DFT results

trigonal Li₃YSb₂ (P3̄m1) by r2SCAN+rVV10 => E_f -0.97 eV/atom
rhombohedral ordered Zr₀.₅Ti₀.₅N (R3̄m) by r2SCAN meta-GGA => E_f -1.89 eV/atom
orthorhombic RbLiBa₂Th₄CO₃F₁₂ (Cmme) by r2SCAN+rVV10 => E_f -3.86 eV/atom
Ni2PtRhO8 (P2/m) by r2SCAN meta-GGA => E_f -0.80 eV/atom
hexagonal Ta₃CdP₂S₂ (P6̄m2) by r2SCAN meta-GGA => E_f -0.98 eV/atom
hexagonal GeAs₂Te₄ (P6₃mc) by rev-vdW-DF2 => E_f 0.00 eV/atom
hexagonal Er₄Co₂NiSi₃I (P6̄m2) by r2SCAN meta-GGA => E_f -0.82 eV/atom
monoclinic ordered In₀.₂₅Al₃.₇₅CO₄ (Pm) by r2SCAN meta-GGA => E_f -2.40 eV/atom
β-rhenium dioxide by r2SCAN meta-GGA => E_f -1.65 eV/atom; vs measured: formation enthalpy = -445.2 kJ/mol, or -1.538 eV per atom (at 298 K, by a solid-electrolyte electrochemical cell)
rhombohedral BaPt₄ (R3̄m) by r2SCAN meta-GGA => E_f -0.62 eV/atom
rhombohedral NaBaZrSbO₆ (R3) by r2SCAN meta-GGA => E_f -2.69 eV/atom
ZnInAl2AsSe4 (C2) by r2SCAN+rVV10 => E_f -0.80 eV/atom
hexagonal Re₄CN (P6̄m2) by DFT (PBEsol) => E_f -0.12 eV/atom
tetragonal ordered CdTe₀.₅Se₀.₅ (I4̄2d) by HSE06 hybrid DFT => E_f -0.67 eV/atom
monoclinic GdAl₂₃Ge₆O₄₈ (Pm) by r2SCAN meta-GGA => E_f -2.96 eV/atom
triclinic TlIn₂Ga₂O₆(AsO₄) (P1̄) by r2SCAN+rVV10 => E_f -1.66 eV/atom
monoclinic WSb₁₁As₁₂Te₃₆ (Pm) by r2SCAN+rVV10 => E_f -0.03 eV/atom
PdTi15Sn4O40 (P-1) by r2SCANh => E_f -2.89 eV/atom
hexagonal BaIr₂In₉ (P6/mmm) by r2SCAN meta-GGA => E_f -0.40 eV/atom
tetragonal Ti₄GaGe₃Sb₃Te (P4/nmm) by r2SCAN meta-GGA => E_f -0.46 eV/atom
monoclinic NaBa₃Cu₅Ag (P2₁/m) by r2SCAN meta-GGA => E_f 0.02 eV/atom
orthorhombic La₂UO₆ (Immm) by r2SCAN meta-GGA => E_f -3.67 eV/atom
hexagonal Hf₃C₂Te (P6₃/mmc) by r2SCAN meta-GGA => E_f -0.97 eV/atom
cubic TcP (P2₁3), spin polarization neglected by r2SCAN meta-GGA => E_f -0.61 eV/atom
orthorhombic DyPdSb (Pnma) by r2SCAN meta-GGA => E_f -1.16 eV/atom
ZrTiBCAs (P-3m1) by r2SCAN meta-GGA => E_f -0.80 eV/atom
iseite (Mn₂Mo₃O₈) by HSE06 hybrid DFT => E_f -1.99 eV/atom
tetragonal ordered CoRuGa₀.₅Al₁.₅ (P4/nmm) by r2SCAN meta-GGA => E_f -0.55 eV/atom
orthorhombic Bi₂Mo₃O₁₂ (dibismuth trimolybdenum dodecaoxide) (Pbcn) by r2SCAN meta-GGA => E_f -1.89 eV/atom
tetragonal Mg₄(SO₄)₃(SeO₄) (P4̄m2) by r2SCAN meta-GGA => E_f -1.91 eV/atom
Hf2BN (R-3m) by r2SCAN meta-GGA => E_f -1.38 eV/atom
MgBeF4 (Cmcm) by DFT (PBEsol) => E_f -3.36 eV/atom